{"compound": "Ba2Hf3S8", "space_group": "C2/m", "method": "r²SCAN+rVV10", "V/N [Å³ per atom]": 26.9}
{"compound": "Sr4N2Se", "space_group": "#63", "method": "r²SCAN", "V/N [Å³ per atom]": 24.1}
{"compound": "C16H10N4", "space_group": "#5", "method": "r²SCAN+rVV10", "V/N [Å³ per atom]": 9.2, "experiment": "volume = 9.84 Å³/atom (163 K, diffraction)"}
{"compound": "copper(II) hexafluorotitanate", "space_group": "#15", "method": "r²SCAN+U", "V/N [Å³ per atom]": 12.1}
{"compound": "MnC4N6", "space_group": "Pnnm", "method": "r²SCAN", "V/N [Å³ per atom]": 15.5, "experiment": "volume = 15.41 Å³/atom (diffraction)"}
{"compound": "Sr3Ag3In", "space_group": "#12", "method": "r²SCAN", "V/N [Å³ per atom]": 30.3}
{"compound": "CaTiS3", "space_group": "P1", "method": "r²SCAN", "V/N [Å³ per atom]": 23.5}
{"compound": "C8H13BaCoNO10", "space_group": "P-1", "method": "r²SCAN+U+rVV10", "V/N [Å³ per atom]": 9.3}
{"compound": "Sc6SnSe3S2", "space_group": "#12", "method": "r²SCAN", "V/N [Å³ per atom]": 20.4}
{"compound": "MgIrAgIn", "space_group": "#216", "method": "r²SCAN", "V/N [Å³ per atom]": 17.0}
{"compound": "FeNi8Si2", "space_group": "#71", "method": "r²SCAN", "V/N [Å³ per atom]": 10.9}
{"compound": "C14H10Br2N2", "space_group": "#14", "method": "r²SCAN+rVV10", "V/N [Å³ per atom]": 10.9}
{"compound": "KNaCdTe2", "space_group": "#119", "method": "r²SCAN+rVV10", "V/N [Å³ per atom]": 33.0}
{"compound": "HfTiGa2", "space_group": "P4/mmm", "method": "r²SCAN", "V/N [Å³ per atom]": 16.8}
{"compound": "Li2Ni3AsO8", "space_group": "R-3", "method": "r²SCAN+U", "V/N [Å³ per atom]": 9.6}
{"compound": "LaPd2Sn2", "space_group": "#11", "method": "r²SCAN", "V/N [Å³ per atom]": 22.8}
{"compound": "Eu3NbN4", "space_group": "#42", "method": "r²SCAN", "V/N [Å³ per atom]": 15.7}
{"compound": "Ba3ScNp2O9", "space_group": "#8", "method": "r²SCAN+U", "V/N [Å³ per atom]": 16.0}
{"compound": "Ba8InAl2", "space_group": "#71", "method": "r²SCAN", "V/N [Å³ per atom]": 43.4}
{"compound": "FrCoF6", "space_group": "#2", "method": "r²SCAN+U", "V/N [Å³ per atom]": 17.1}
{"compound": "Y3Pt2Al9", "space_group": "Immm", "method": "r²SCAN", "V/N [Å³ per atom]": 18.7}
{"compound": "CoNi9Rh2", "space_group": "#123", "method": "r²SCAN", "V/N [Å³ per atom]": 11.2}
{"compound": "C10H11N3O4", "space_group": "#2", "method": "r²SCAN+rVV10", "V/N [Å³ per atom]": 8.8}
{"compound": "Sc4Sb2AsS", "space_group": "#10", "method": "r²SCAN", "V/N [Å³ per atom]": 22.1}